First-principles data

r²SCAN predicts that Al3BC3 [No. 176] has a volume of 10 Å³/atom.
r²SCAN gives rubidium nickel tribromide [No. 194] a volume of 29 Å³/atom. As measured, it has a volume of 28.40 Å³/atom (diffraction).
r²SCAN predicts that Eu2F4H [No. 166] has a volume of 14 Å³/atom.
r2SCANh gives AlSbTe [No. 12] a volume of 36 Å³/atom.
r2SCAN+rVV10 predicts that KLaO6Ti2 [No. 123] has a volume of 12 Å³/atom.
r²SCAN predicts that Ca2Cl2Cu3O4 [No. 139] has a volume of 16 Å³/atom.
GGA-PBEsol predicts that BiCsHf2O6 [No. 26] has a volume of 15 Å³/atom.
r²SCAN gives cubic Laves phase CeNi2 a volume of 15 Å³/atom. In the lab, it shows a volume of 15.71 Å³/atom (diffraction).
r²SCAN predicts that chromium nitride [No. 164] has a volume of 10 Å³/atom. In the lab, CrN (Fm-3m) shows a volume of 8.92 Å³/atom (diffraction).
r²SCAN gives Fe2P4Rb [No. 139] a volume of 18 Å³/atom.
r²SCAN predicts that Ga3Pd2Y [No. 191] has a volume of 17 Å³/atom.
r²SCAN gives MgNi5P3 [Cmcm] a volume of 13 Å³/atom.
GGA-PBE gives Ni3Ta [No. 11] a volume of 12 Å³/atom. In experiments on Ni3Ta (Pmmn), the volume is 12.34 Å³/atom (diffraction).
r2SCAN+D4 gives As2F8 [No. 1] a volume of 14 Å³/atom.
GGA-PBEsol gives BiPtSe [P213] a volume of 22 Å³/atom.
r²SCAN predicts that CGaTa2 MAX phase has a volume of 14 Å³/atom.
r2SCAN+rVV10 predicts that InSnTe [No. 166] has a volume of 36 Å³/atom.
r²SCAN gives BaLiP [No. 194] a volume of 26 Å³/atom.
r2SCAN+rVV10 predicts that CrPSe3 [No. 12] has a volume of 22 Å³/atom.
r2SCAN+rVV10 gives KSmS2 [R-3m] a volume of 27 Å³/atom. Measurements on it find a volume of 26.78 Å³/atom (293 K, diffraction).
r2SCAN+rVV10 predicts that PaNS [P213] (no spin) has a volume of 18 Å³/atom.
r²SCAN predicts that MgMn6Si6 [No. 191] has a volume of 13 Å³/atom.
r2SCAN+U+rVV10 predicts that C2CrO10Sr4Zn [No. 5] has a volume of 13 Å³/atom.
r²SCAN predicts that CuH2K [No. 140] has a volume of 16 Å³/atom.
r²SCAN predicts that 12R-Ba4CeMn3O12 has a volume of 14 Å³/atom. In the lab, it shows a volume of 13.88 Å³/atom (diffraction).
r2SCAN+D4 gives SbSeI [Pnma] a volume of 32 Å³/atom. Experiment gives it a volume of 31.15 Å³/atom (diffraction).
GGA-PBE gives Sr2Mn2O5 [Pbam] a volume of 13 Å³/atom. As measured, it has a volume of 12.58 Å³/atom (diffraction).
r²SCAN predicts that BaCuFeS3 [C2/m] has a volume of 22 Å³/atom.
r²SCAN gives Cu2O6TcZn [No. 2] a volume of 11 Å³/atom.
r2SCAN+U predicts that chromium(II) chloride [No. 14] has a volume of 24 Å³/atom. Measurements on CrCl2 (Pnnm) find a volume of 22.88 Å³/atom (diffraction).
r2SCAN+U gives HgNbO3 [No. 148] a volume of 21 Å³/atom.
GGA-PBE gives CNSb2Ti6 [No. 225] a volume of 15 Å³/atom.